DFT results

PET-MAD-S 1.6 (machine-learned potential) gives PbGe₂Te₃ in P3̄m1 a shear modulus (Hill average) of 28.88 GPa, a Young's modulus (Hill average) of 71.12 GPa, an elastic constant C11 of 81.41 GPa, an elastic constant C12 of 16.26 GPa, an elastic constant C13 of 33.49 GPa and an elastic constant C33 of 67.87 GPa.
EAM (force field) predicts that Al₆CuPt₂Ti₃ in Imm2 has a shear modulus (Hill average) of 37.76 GPa, a Young's modulus (Hill average) of 102.6 GPa, a Poisson's ratio (Hill average) of 0.358, a longitudinal speed of sound in a polycrystal of 5.074 km/s, a transverse speed of sound in a polycrystal of 2.386 km/s and an elastic Debye temperature of 318.4 K.
GFN1-xTB (tight binding) predicts that Al₇InP₅As₃ in Cm has a shear modulus (Hill average) of 31.21 GPa, a Young's modulus (Hill average) of 80.93 GPa, a Poisson's ratio (Hill average) of 0.296, a Vickers hardness (empirical estimate) of 4.713 GPa, a longitudinal speed of sound in a polycrystal of 5.789 km/s and a transverse speed of sound in a polycrystal of 3.114 km/s.
Experimentally, GaAs (F-43m) has a shear modulus of 46.6 GPa and a Young's modulus of 117 GPa. PBE gives wurtzite GaAs in P63mc a shear modulus (Hill average) of 38.85 GPa, a Young's modulus (Hill average) of 96.25 GPa, an elastic constant C11 of 118.8 GPa, an elastic constant C12 of 39.72 GPa, an elastic constant C13 of 24.84 GPa and an elastic constant C33 of 136.1 GPa.
MACE-MPA-0 (machine-learned potential) predicts that Al₂PN in P4̄m2 has a shear modulus (Hill average) of 52.54 GPa, a Young's modulus (Hill average) of 138.5 GPa, an elastic constant C11 of 180.9 GPa, an elastic constant C12 of 79.02 GPa, an elastic constant C13 of 111.4 GPa and an elastic constant C33 of 178.4 GPa.
PET-OMat-S (machine-learned potential) gives TiGe3 in Pm-3n a shear modulus (Hill average) of 14.08 GPa, a Young's modulus (Hill average) of 40.12 GPa, an elastic constant C11 of 156.4 GPa, an elastic constant C12 of 55.86 GPa, an elastic constant C44 of 3.68 GPa and a Poisson's ratio (Hill average) of 0.425.
MACE-MPA-0+D3(BJ) (machine-learned potential) predicts that AlFeBi₂O₆ in R3 has a shear modulus (Hill average) of 55.26 GPa, a Young's modulus (Hill average) of 142.1 GPa, an elastic constant C11 of 231.2 GPa, an elastic constant C12 of 112.1 GPa, an elastic constant C13 of 44.72 GPa and an elastic constant C33 of 164.6 GPa.
RPBE predicts that Ba2AlTaO6 in Fm-3m (started as R-3) has a shear modulus (Hill average) of 93.50 GPa, a Young's modulus (Hill average) of 231.9 GPa, an elastic constant C11 of 228.1 GPa, an elastic constant C12 of 108.8 GPa and an elastic constant C44 of 126.4 GPa.
SevenNet-0 (machine-learned potential) predicts that rock-salt GeSe in Fm3̄m has a shear modulus (Hill average) of 39.26 GPa, a Young's modulus (Hill average) of 97.50 GPa, an elastic constant C11 of 180.9 GPa, an elastic constant C12 of 3.89 GPa and an elastic constant C44 of 21.16 GPa.
PBE gives Li3Sb in Fm-3m (on the lattice of Li3Bi) a shear modulus (Hill average) of 20.62 GPa, a Young's modulus (Hill average) of 48.18 GPa, an elastic constant C11 of 34.51 GPa, an elastic constant C12 of 19.08 GPa and an elastic constant C44 of 38.81 GPa.
PET-OMat-S (machine-learned potential) gives NiCoIrSi₆ in I4mm a shear modulus (Hill average) of 46.06 GPa, a Young's modulus (Hill average) of 125.7 GPa, an elastic constant C11 of 218.3 GPa, an elastic constant C12 of 98.15 GPa, an elastic constant C13 of 139.8 GPa and an elastic constant C33 of 212.3 GPa.
MACE-MPA-0 (machine-learned potential) predicts that NiRu₅ in P6̄m2 has a shear modulus (Hill average) of 173.0 GPa, a Young's modulus (Hill average) of 436.2 GPa, an elastic constant C11 of 588.0 GPa, an elastic constant C12 of 187.8 GPa, an elastic constant C13 of 169.1 GPa and an elastic constant C33 of 514.2 GPa.
In experiments on unstrained CsBr (CsCl structure, Pm-3m), the shear modulus is 8.85 GPa (polycrystal, 298 K, Voigt-Reuss-Hill average of single-crystal constants, from single-crystal elastic constants). In experiments on unstrained CsBr (CsCl type, Pm-3m), the C11 is 30.63 GPa (single crystal, 298 K, adiabatic) and the C44 is 7.5 GPa (single crystal, 298 K). In experiments on unstrained CsBr (Pm-3m), the C12 is 8.41 GPa (single crystal, 300 K). In experiments on unstrained CsBr (cubic, Pm-3m), the Young's modulus is 23 GPa (polycrystal, 293 K). PBE+D3(BJ) predicts that CsBr in Pm3̄m (on the lattice of CsCl) has a shear modulus (Hill average) of 14.15 GPa, a Young's modulus (Hill average) of 36.01 GPa, an elastic constant C11 of 42.48 GPa, an elastic constant C12 of 18.28 GPa and an elastic constant C44 of 15.71 GPa.
rev-vdW-DF2 gives SnBrI in P3m1 a shear modulus (Hill average) of 7.52 GPa, a Young's modulus (Hill average) of 19.38 GPa, an elastic constant C11 of 30.73 GPa, an elastic constant C12 of 9.97 GPa and an elastic constant C13 of 10.14 GPa.
PET-MAD-S 1.6 (machine-learned potential) predicts that AlCdY₃S₇ in P6₃ has a shear modulus (Hill average) of 34.40 GPa, a Young's modulus (Hill average) of 86.13 GPa, an elastic constant C11 of 97.69 GPa, an elastic constant C12 of 29.93 GPa, an elastic constant C13 of 40.49 GPa and an elastic constant C33 of 105.6 GPa.
PBEsol gives vacancy-ordered double perovskite Rb2SnCl6 in Fm-3m a shear modulus (Hill average) of 7.03 GPa, a Young's modulus (Hill average) of 17.88 GPa, an elastic constant C11 of 19.97 GPa, an elastic constant C12 of 9.63 GPa and an elastic constant C44 of 8.64 GPa.